DFT results

SCAN+rVV10 predicts that ordered Mg0.5Zn0.5Ga2O4 (space group R3m, rhombohedral) has a theoretical direct band gap of 2.713 eV. Experiment gives Mg0.5Zn0.5Ga2O4 (alloy, Fd-3m) a band gap of 4.75 eV (optical absorption).